{"formula": "beta-cuprous mercuric iodide", "measured": "Cu2HgI4 (I-42m): band gap = 1.96 eV (film, optical measurement)", "xc": "an optimally tuned hybrid with spin-orbit coupling", "computed electronic band gap [eV]": 1.95}
{"formula": "KLiMn2Si4O12", "sg": "C2/m", "xc": "r2SCAN+U", "computed electronic band gap [eV]": 2.72}